Simulation summary

* tetragonal AlPO4 (aluminium phosphate) (I-42m): DFT (r2SCAN) V/N 12 A^3/atom [measured: AlPO4 (P3121): volume 12.89 Å³/atom (diffraction)]
* rhombohedral AlFeMn2O6 (R3): r2SCAN+U V/N 10 A^3/atom
* trigonal Ag2O5Zn2 (P-3m1): DFT (r2SCAN) V/N 12 A^3/atom
* tetragonal AlCuMg2Te4 (I-4): DFT (r2SCAN) V/N 30 A^3/atom
* tetragonal Al2FeRh2Sc (P4/mmm): DFT (r2SCAN) V/N 14 A^3/atom
* rhombohedral HfMgO6ScTi (R3): DFT (r2SCAN) V/N 11 A^3/atom
* cubic Fe9S8 (Fm-3m): DFT (r2SCAN) V/N 17 A^3/atom
* monoclinic Bi2CaGe2 (P21/m): DFT (r2SCAN) V/N 29 A^3/atom
* monoclinic Se5SnZr2 (Cm): r2SCAN+rVV10 V/N 27 A^3/atom
* hexagonal MoNi2Se5 (P-6m2): r2SCAN+rVV10 V/N 19 A^3/atom
* orthorhombic ZnAl2Se4 (zinc aluminum selenide) (Imma): DFT (r2SCAN) V/N 21 A^3/atom [measured: ZnAl2Se4 (I-4): volume 23.58 Å³/atom (diffraction)]
* cubic CCrMn2Ti3 (Fd-3m): DFT (r2SCAN) V/N 14 A^3/atom
* GaB (P-1): DFT (r2SCAN) V/N 14 A^3/atom
* tetragonal CoO (cobalt(II) oxide) (P42/mmc): r2SCAN+U V/N 12 A^3/atom [measured: CoO (Fm-3m): volume 9.71 Å³/atom (diffraction)]
* monoclinic NiSnTe3 (P21/m): r2SCAN+rVV10 V/N 27 A^3/atom
* monoclinic BaIrKNiO6 (C2/m): DFT (r2SCAN) V/N 13 A^3/atom